MoTa5N6 (Pmm2, No. 25) was studied in GGA-PBEsol, where its heat of formation equals -1.19 eV atom⁻¹. Cu3Al2 (R-3m, No. 166) (using the Co2Cu3 cell parameters) was studied in GGA-PBEsol, where its average nearest-neighbor distance ⟨d_NN⟩ equals 2.448 Å and its avg. NN distance at the Al site (12 neighbors) equals 2.534 Å. α-Sn (Fd-3m, No. 227) (+1% isotropic strain within the (111) plane) was studied in GFN1-xTB (tight binding), where its average volume per atom equals 34.8 Å³/atom. Measurements on unstrained Sn (Fd-3m) find a volume of 34.19 Å³/atom (diffraction). Within r²SCAN, Al3P2As (P-3m1, No. 164) is found to have an average volume per atom of 16.7 Å³/atom. A nanosheet of GaSe (in-plane ε_xx = ε_yy = +1.5%) was studied in PBE0@PBE, where its electron affinity (EA) equals 3.44 eV. Ga4TeSeS2 (Ama2) was studied in AM05 (remark: doubtful: it includes the strain energy of another functional's geometry), where its total-energy difference E − E(ordered Fmm2) equals -2.089 meV/atom. Within GFN1-xTB (tight binding), AlB3N4 (Pmm2, No. 25) (1.5 GPa) is found to have an average volume per atom of 10.4 Å³/atom. Within r²SCAN, Ir3LaGe2 (P6/mmm, No. 191) (+1.5% uniaxial strain parallel to [1-100]) is found to have an average volume per atom of 17.8 Å³/atom. CdGeNSb (P3m1, No. 156) was studied in PET-OMat-S (machine-learned potential), where its elastic stiffness c44 equals 10.56 GPa. Zn2SSe (P3m1) (-1% uniaxial strain along [11-20]) was studied in HSE06@PBE, where its calculated bandgap equals 2.36 eV. Within LDA+U, ZnCu2SiO4 (P-3m1, No. 164) is found to have a largest on-site spin moment of 0.001 μB. Within DFT-LDA, ordered CdS0.75Te0.25 (P3m1, No. 156) (-1.2% isotropic strain within the (0001) plane) is found to have an average volume per atom of 25.4 Å³/atom. Within rigid-ion Morse (force field), tetragonal TiSrO3 (+1.5% isotropic strain within the (001) plane) (remark: doubtful: this method may have relaxed the cell to another structure than the given one) is found to have a lowest q = 0 optical phonon frequency ν_opt (minus sign if imaginary) of 161.9 cm-1. NbKO3 (Amm2, No. 38) was studied in GGA-PBEsol (remark: without LO-TO splitting), where its top zone-centre optical mode equals 574 cm-1. As measured, NbKO3 (Amm2) has a highest zone-centre phonon of 602 cm⁻¹ (orthorhombic perovskite, ceramic, 300 K, Raman scattering). NiCo2Rh (Pmm2, No. 25) (+2.4% uniaxial strain parallel to [010]) was studied in DFT-LDA, where its total magnetic moment per atom equals 1.18 μB per atom. Within r²SCAN, Mn2Sb (P4/nmm, No. 129) (magnetic ordering: ferromagnetic) is found to have a total magnetic moment per atom of 2.19 μB per atom. In experiments on Mn2Sb (P4/nmm), the saturation moment per atom is 0.624 μB.